With optB88-vdW, we obtain for ZnAgLiBr₄ [I-4] a θD from the mean sound velocity of 125.5 K. Calculations on CaLa2Zn3 [P4/mmm] with PBEsol (remark: without LO-TO splitting) yield a highest phonon wavenumber at q = 0 (without LO–TO splitting) of 169 cm⁻¹. Calculations on CdLi₂SiSe₄ [I-4] (under uniaxial strain of -1.6% in the [100] direction) with r2SCAN50 yield a calculated band gap of 5.89 eV. Calculations on MoCaN₂ [P6₃/mmc] with HSE06 yield a ΔHf of -0.90 eV atom⁻¹. Calculations on Bi₂Au₂K₃Cs [Pm] with HSE06 yield a cell volume per atom of 38.6 Å³/atom. With r2SCAN+rVV10+SOC, we obtain for SnGe₃ [I-42d] a cell volume per atom of 25.3 Å³/atom. With PBEsol, we obtain for alpha-boron (under an applied pressure of 5 GPa) a G_VRH of 212.9 GPa, an aggregate Young's modulus Y (VRH) of 491.6 GPa, a single-crystal elastic constant C11 of 508.5 GPa, a single-crystal elastic constant C12 of 125.2 GPa and a single-crystal elastic constant C13 of 57.14 GPa. Experimentally, B (phase not stated) at ambient pressure has a shear modulus of 203 GPa and a Young's modulus of 400 GPa. Calculations on Sr3Ag2Sn2P4 [P-3m1] with r²SCAN yield an electronic density of states near the Fermi level (within about 0.4 eV) of 0.232 states/eV per atom. Calculations on SnIn₃ [I4/mmm] with optB88-vdW yield a ΔHf of 0.01 eV atom⁻¹. Calculations on Be5Ti [P6/mmm] (on the lattice of Be5Hf) with HISS yield an electronic density of states near the Fermi level (within about 0.2 eV) of 0.238 states/eV per atom. With PBEsol, we obtain for rocksalt gallium(II) telluride [Fm-3m] a bulk modulus B0 of 57 GPa. Measurements on GaTe (C2/m) find a bulk modulus of 36.1 GPa (high-pressure diffraction). With SCAN, we obtain for Zr₆Si₂Al [P-62m] a cell volume per atom of 20.2 Å³/atom. Calculations on GaN (gallium(III) nitride) [P4₂/mnm] with LDA yield a cell volume per atom of 12.1 Å³/atom. When GaN (P63mc) is measured, the volume is 11.52 Å³/atom (diffraction). Calculations on Mo₃Nb₂Ta [P4/mmm] with TPSS yield a calculated band gap of 0.00 eV. With PBEsol, we obtain for MgLiH₃ [R3c] a static k value of 10.6. With LDA, we obtain for Rh2Cl2IBr3 [P1] (remark: doubtful: it includes the strain energy of another functional's geometry) an energy relative to the composition-weighted average of RhClI₂ and RhClBr₂ in their C2/m forms of 2.505 meV/atom. With BEEF-vdW, we obtain for AgCuMgCa₃ [I4/mmm] a ΔHf of -0.16 eV atom⁻¹. With HSE06, we obtain for Ga₄InAgTeS₃Se₄ [Cm] a calculated density of 4.806 g/cm³, a nearest-neighbor distance averaged over all atoms of 2.427 angstrom, an a-axis length of 7.681 angstrom, a lattice parameter b of 7.794 angstrom, a c-axis length of 12.02 angstrom and a ∠(a, c) of the conventional cell of 91.23 °. Calculations on InPd₆Sb [P-6m2] with PBEsol yield a bulk modulus B0 of 177 GPa. Calculations on ZrCu₄S₄ [I-42m] ((110) plane strained biaxially by +1.6%, remaining dimensions unchanged) with HISS yield a calculated band gap of 3.25 eV. Calculations on bismuthinite (bismuth(III) sulfide) (-2.4% strain along [001], no Poisson relaxation) with PET-OMat-S+D3(BJ) (machine-learned potential) (remark: without LO-TO splitting) yield a highest phonon wavenumber at q = 0 (without LO–TO splitting) of 300 cm⁻¹. With r2SCAN0+SOC, we obtain for Lu₂Si₂O₇ (lutetium pyrosilicate) [Fd-3m] a calculated Eg (direct) of 8.365 eV. When Lu2Si2O7 (C2/m) is measured, the optical gap is 7.15 eV (10 K, exciton peak in synchrotron VUV luminescence excitation). With AM05, we obtain for CoPdO₂ (palladium cobaltate) [R-3m] (in the RhPdO₂ lattice) an electronic density of states near the Fermi level (within about 0.2 eV) of 0.366 states/eV per atom and a mean Fermi speed of 2.738 10⁵ m/s. With MACE-MPA-0 (machine-learned potential), we obtain for Zn₆AuCu₂Nb₃ [Cmmm] a cell volume per atom of 15.1 Å³/atom.